DFT results

Pb3Bi2Se6 in R-3m; vdW-DF3-opt2; theoretical energy band gap 0.33 eV
Al2VO5 in Cmcm; DFT-HSE06; theoretical energy band gap 2.25 eV
CaZrGe2O7 in C2; DD-r²SCANH with spin-orbit coupling; theoretical energy band gap 7.52 eV
Pb2(BO3)Br in P321; DFT-r2SCAN; theoretical energy band gap 3.70 eV; vs experiment: band gap 3.33 eV (UV absorption edge)